Computed values

Q: What does SCAN give for trigonal copper iodide (CuI) (space group No. 164)?
A: The theoretical bandgap is 2.0 eV.
In experiments on CuI (cubic (Td)), the band gap is 3.12 eV (single crystal, direct).

Q: What does HSEsol give for a freestanding sheet of monoclinic SnGeBi4Se8 (space group No. 8) (1 ML)?
A: The theoretical bandgap is 0.2 eV.

Q: What does DFT-HSE06 give for tetragonal ZrTi3Ge2 (space group No. 107)?
A: The theoretical bandgap is 0.0 eV.

Task: estimate the DFT-HSE06 result for the (001) surface of TiAs (space group P213) (10.0 Å film).
Answer: theoretical bandgap 0.0 eV
In the lab, bulk TiAs (P63/mmc) shows a band gap of 0 eV (metallic, no gap).

Q: What does DFT-HSE06 give for a (10-10)-oriented hexagonal CrPdP surface (space group No. 189) (5.5 Å thick film)?
A: The theoretical bandgap is 0.0 eV.

Task: estimate the sX-LDA result for a sheet of Ca2SCl2 (space group R-3m) (2 layers).
Answer: theoretical bandgap 4.4 eV

Task: estimate the DFT-HSE06 result for monoclinic Rb3KZn2Sn2 (space group No. 6).
Answer: theoretical bandgap 0.7 eV

Q: What does DFT-r2SCAN give for orthorhombic Ge3Si3C2 (space group No. 25) (remark: doubtful: the gap is so narrow that the bands may be crossed or inverted)?
A: The theoretical bandgap is 0.1 eV.

Q: What does mTASK give for the (110) surface of Si2GeSn (space group Fmm2) (13.0 Å film, hydrogen-capped)?
A: The theoretical bandgap is 1.3 eV.

Task: estimate the DFT-PBEsol result for a (110)-oriented tetragonal WPt5Zn4 surface (space group No. 123) (5.9 Å thick film).
Answer: theoretical bandgap 0.0 eV

Q: What does TM give for tetragonal Mn2Pd3 (space group No. 139) (remark: not the ground state)?
A: The theoretical bandgap is 0.0 eV.

Task: estimate the DFT-HSE06 result for triclinic KMgSbBr5Cl (space group No. 1).
Answer: theoretical bandgap 3.8 eV